Calculated properties

We ran DFT (PBE) on hexagonal TaNbN2 (space group P-6) and found that its electronic DOS in a window of about ±0.4 eV centered on the Fermi energy is 0.125 states/eV per atom.

We ran Stillinger-Weber (force field) on orthorhombic CdHgZnS3 (space group Imm2) (+6.75% shear strain between [001] and [100]) and found that its strain-induced change in total energy is 10.52 meV per atom and its shear stress σ_s is 2.287 GPa.

When rhombohedral Fe2CoNi (space group R-3m) is calculated with vdW-DF-cx (remark: doubtful: it includes the strain energy of another functional's geometry), the formation enthalpy is 0.05 eV per atom.

We ran DFT (PBE) on a 2D form of HfNBr and found that its ionisation energy is 6.17 eV.

We ran SevenNet-l3i5+D3(BJ) (machine-learned potential) on Sc4YN5 (space group C2/m) and found that its wavenumber of the lowest-lying optical phonon at the Brillouin zone centre (negative if imaginary) is 175.6 cm-1.

When alpha-CsCl (space group Pm-3m) (-0.75% biaxial strain in the (111) plane) is calculated with DFT (PBEsol), the strain-induced change in total energy is 0.489 meV per atom and the average in-plane stress (σ_xx + σ_yy)/2 (tensile > 0) is -0.256 GPa.

We ran DFT (PBEsol) on hexagonal NbZrN2 (space group P-6m2) and found that its electronic DOS in a window of about ±0.2 eV centered on the Fermi energy is 0.422 states/eV per atom and its avg. Fermi velocity v_F is 3.496 10⁵ m/s.

We ran DFT (PBEsol) on tetragonal Ba2HfZrO6 (space group P4/mmm) and found that its calculated smallest direct gap is 3.368 eV.

We ran DFT (PBEsol) on alpha-Ti (space group P6_3/mmc) (+2.25% uniaxial strain along [0001], other dimensions held) and found that its electronic DOS in a window of about ±0.2 eV centered on the Fermi energy is 1.097 states/eV per atom, its avg. Fermi velocity v_F is 2.684 10⁵ m/s, its strain-induced change in total energy is 4.990 meV per atom and its uniaxial stress σ (positive in tension) is 4.287 GPa.

We ran DFT-LDA on SnFeGe (space group Ima2) (spins alternating (110) planes) and found that its average volume per atom is 15.6 A^3/atom.

When rhombohedral BiFeO3 (space group R3c) (at 6 GPa) is calculated with DFT (PBE), the average volume per atom is 12.2 A^3/atom. In experiments on BiFeO3 (R3c) at ambient pressure, the volume is 12.47 Å³/atom (295 K, diffraction).

We ran PET-MAD-S 1.6 (machine-learned potential) on tetragonal Ga2Al2B3As7 (space group I-4m2) (+2.4% uniaxial strain along [100], other dimensions held) and found that its strain-induced change in total energy is 5.558 meV per atom and its uniaxial stress σ (positive in tension) is 3.859 GPa.

When Nb2CuAl (space group Pmmm) (-0.5% biaxial strain in the (001) plane) is calculated with PET-OMat-S (machine-learned potential), the average volume per atom is 16.0 A^3/atom.

We ran DFT (PBEsol) on tetragonal TlGaSb2 (space group P4/mmm) and found that its formation enthalpy is 0.08 eV per atom.

We ran EAM (force field) on monoclinic W3Mo2 (space group C2/m) (+1% biaxial strain in the (010) plane) and found that its average volume per atom is 16.1 A^3/atom.

We ran DFT (PBE) on rhombohedral Mg2SnGeO6 (space group R3) and found that its ρ_calc is 5.137 g cm⁻³, its mean NN distance is 1.978 Å, its a is 5.180 Å, its cell length c is 14.02 Å and its average Ge-site bond length (6 nearest neighbors) is 1.951 Å.

When orthorhombic WCrGe2Si2 (space group Amm2) (+2% biaxial strain in the (001) plane) is calculated with DFT (PBE), the strain-induced change in total energy is 13.02 meV per atom and the average in-plane stress (σ_xx + σ_yy)/2 (tensile > 0) is 7.409 GPa.

We ran SCAN on orthorhombic MgCdW2O6 (space group Pmn2_1) and found that its electronic DOS in a window of about ±0.4 eV centered on the Fermi energy is 0.342 states/eV per atom.

When cubic Co2FeAl (space group Fm-3m) is calculated with DFT (PBEsol) (remark: doubtful), the electronic DOS in a window of about ±0.2 eV centered on the Fermi energy is 0.285 states/eV per atom and the spin polarisation near the Fermi level is 50.74 %.

We ran DFT (PBEsol) on AlGaAs2 (space group P3m1) and found that its wavenumber of the lowest-lying optical phonon at the Brillouin zone centre (negative if imaginary) is 61.91 cm-1.

When HfSnSiGeO8 (space group I-4m2) is calculated with SevenNet-0 (machine-learned potential), the bulk elastic modulus is 194 GPa.

We ran DFT (PBE) on CuPt-ordered In2AsSb (space group R3m) and found that its average volume per atom is 32.7 A^3/atom.

We ran PET-MAD-S 1.6 (machine-learned potential) on rhombohedral Hf5CN4 (space group R-3m) and found that its bulk elastic modulus is 224 GPa.

We ran PBE+D3(BJ) on trigonal HfZrS3Se (space group P3m1) (-1% uniaxial strain along [0001]) and found that its a is 3.644 Å, its cell length c is 11.53 Å, its ρ_calc is 5.569 g cm⁻³, its mean NN distance is 2.566 Å, its shortest S–neighbor distance in the first coordination shell is 2.541 Å and its distance from sulfur to the furthest atom in its first coordination sphere is 2.545 Å.

When alpha-MnS (space group Fm-3m) (-2.4% biaxial strain in the (001) plane) is calculated with MACE-MPA-0 (machine-learned potential) (remark: not the ground state), the average volume per atom is 16.2 A^3/atom. As measured, unstrained MnS (Fm-3m) has a volume of 17.82 Å³/atom (diffraction).

When Sn2Ge2SeTe3 (space group Cm) is calculated with DFT (r2SCAN) (remark: doubtful: it includes the strain energy of another functional's geometry), the formation enthalpy is -0.17 eV per atom.

We ran DFT (PBEsol) on corundum-type In2O3 (-0.8% biaxial strain in the (0001) plane) (remark: without LO-TO splitting) and found that its highest phonon wavenumber at q = 0 (without LO–TO splitting) is 598 cm-1. When unstrained In2O3 (R-3c) is measured, the highest zone-centre phonon is 590.3 cm⁻¹ (powder, room-temperature Raman scattering).

We ran LAK on monoclinic RuIrSi2 (space group P2_1) (remark: doubtful: it includes the strain energy of another functional's geometry) and found that its formation enthalpy is -0.54 eV per atom.

We ran DFT (r2SCAN) on tetragonal VFeN2 (space group P-4m2) and found that its electronic DOS in a window of about ±0.2 eV centered on the Fermi energy is 0.696 states/eV per atom, its avg. Fermi velocity v_F is 2.453 10⁵ m/s, its spin polarisation near the Fermi level is -28.53 % and its largest local magnetic moment (spin contribution) is 2.468 μ_B.

We ran DFT (PBEsol) on monoclinic IrNi3Ge2Si2 (space group Pm) and found that its average volume per atom is 13.1 A^3/atom.

We ran DFT (r2SCAN) on monoclinic WMoN2 (space group Cc) (+1% biaxial strain in the (010) plane) and found that its electronic DOS in a window of about ±0.4 eV centered on the Fermi energy is 0.323 states/eV per atom, its strain-induced change in total energy is 4.353 meV per atom and its average in-plane stress (σ_xx + σ_yy)/2 (tensile > 0) is 6.960 GPa.

We ran PBE0@PBE on Cs3LuBr6 (space group Fm-3m) (at 1.5 GPa) and found that its calculated E_gap is 6.15 eV.